Computed values

HgZn4SeTe4 (space group Cm), +1.5% biaxial strain in the (001) plane
functional: r2SCAN meta-GGA
remark: without LO-TO splitting
highest optical phonon frequency at Γ: 202 cm^-1

BaCaAu2Ag2 (space group P-3m1, #164)
functional: PET-OMAD-S (machine-learned potential)
bulk modulus B0: 52 GPa

SrCr2C2 (space group I4/mmm, #139), (001) biaxial strain, ε = -0.5%
functional: r2SCAN meta-GGA
atomic volume: 14.5 A^3/atom

BaPdO3 (space group C2/m)
functional: MACE-MPA-0 (machine-learned potential)
elastic Debye temperature θD: 272.4 K

gallium(III) sulfide (space group Imm2, #44), (001) biaxial strain, ε = +0.5%
functional: r2SCAN meta-GGA
atomic volume: 22.0 A^3/atom
lab value: unstrained Ga2S3 (Cc): volume 21.34 Å³/atom (294 K, diffraction)

NaLiCs2S2 (space group C2/m, #12)
functional: r2SCAN meta-GGA
remark: doubtful
directional harmonic mean hole mass ⟨1/mh*⟩⁻¹: 1.294 mₑ

YPtAuAg (space group I-4m2)
functional: HSE06 hybrid DFT
atomic volume: 18.7 A^3/atom

CsSrH2F (space group P4/mmm, #123)
functional: DFT (PBEsol)
bulk modulus B0: 27 GPa

YInH6 (space group R-3m)
functional: PET-MAD-S 1.6 (machine-learned potential)
E_f: 0.11 eV atom⁻¹

SrGe2Br6 (space group C2/m, #12)
functional: r²SCAN+rVV10
atomic volume: 31.7 A^3/atom

Al2PSb (space group P3m1, #156), at a pressure of 4 GPa
functional: PET-MAD-S 1.6 (machine-learned potential)
atomic volume: 23.4 A^3/atom

Gd3ScO (space group Pm-3m, #221)
functional: HSE06 hybrid DFT
remark: not the ground state
density of states N(E) averaged over approximately EF ± 0.2 eV: 0.472 states/eV per atom
spin polarisation near the Fermi level: 17.36 %
largest local spin magnetic moment μ_spin: 7.268 μ_B

KRbLaBiSe4 (space group P2/m, #10)
functional: r²SCAN50
calculated energy band gap: 4.36 eV

V2SiMoC4 (space group P3m1, #156)
functional: BLYP
density of states N(E) averaged over approximately EF ± 0.2 eV: 0.619 states/eV per atom

Fe8Sb3As (space group I4mm, #107)
functional: HSE06 hybrid DFT
E_f: -0.01 eV atom⁻¹

Li4NI (space group P4/nmm, #129)
functional: PET-MAD-S 1.6+D3(BJ) (machine-learned potential)
atomic volume: 19.7 A^3/atom

scheelite-type lutetium orthovanadate (space group I4_1/a, #88)
functional: r2SCAN meta-GGA
lowest q = 0 optical phonon frequency ν_opt (minus sign if imaginary): 113.8 cm^-1

Ca2ZnY (space group P4mm, #99)
functional: HSE06 hybrid DFT
remark: doubtful: it includes the strain energy of another functional's geometry
E_f: -0.11 eV atom⁻¹

CaLa2SiN (space group P4/mmm, #123)
functional: HISS
atomic volume: 24.0 A^3/atom

Cu5Ge (space group R32, #155)
functional: mBEEF
atomic volume: 11.9 A^3/atom

Hg2Tl4Cl3F (space group C222, #21)
functional: r2SCAN meta-GGA
Cl–neighbour distance averaged over the 4 closest atoms: 2.987 angstrom

GaAl2N3 (space group Immm), -1.6% uniaxial strain along [010]
functional: r2SCAN meta-GGA
lowest q = 0 optical phonon frequency ν_opt (minus sign if imaginary): 184.5 cm^-1
mean κ_lat (T = 300 K): 29.31 W/m·K
average κL at 300 K (isotopically pure): 29.56 W/m·K

MgCu2SiS4 (space group Pmn2_1, #31), +1.5% (001) biaxial strain, out-of-plane dimension fixed
functional: r2SCAN meta-GGA
remark: without LO-TO splitting
highest optical phonon frequency at Γ: 500 cm^-1

CaMgPH (space group R-3m, #166)
functional: DFT (PBEsol)
atomic volume: 18.1 A^3/atom

Sr2ZnO2I2 (space group C2/m, #12)
functional: DFT (PBEsol)
electron effective mass: 0.31 mₑ

B2NP (space group P-4m2, #115), at a pressure of 6 GPa
functional: AM05
atomic volume: 8.4 A^3/atom

lutetium tantalate (space group P2/c, #13)
functional: r2SCAN meta-GGA
atomic volume: 11.9 A^3/atom
lab value: volume 11.92 Å³/atom (diffraction)

Au2MgSiTe4 (space group I-4)
functional: r2SCAN meta-GGA
crystal density: 6.510 g/cc
average nearest-neighbor distance ⟨dNN⟩: 2.632 angstrom
a: 6.259 angstrom
lattice parameter c: 12.46 angstrom
⟨dNN⟩ (Mg site, 4-fold coordination): 2.789 angstrom

Sc3HfSn2C2 (space group P3m1, #156)
functional: SevenNet-l3i5 (machine-learned potential)
lowest q = 0 optical phonon frequency ν_opt (minus sign if imaginary): 57.66 cm^-1

ScNi2Pb (space group Fm-3m)
functional: HSE06 hybrid DFT
calculated energy band gap: 0.00 eV

Ge3SeTe2 (space group P3m1, #156)
functional: PET-OMat-S (machine-learned potential)
atomic volume: 26.8 A^3/atom

MgBiS2I (space group C2/m, #12)
functional: DFT-LDA
calculated energy band gap: 1.55 eV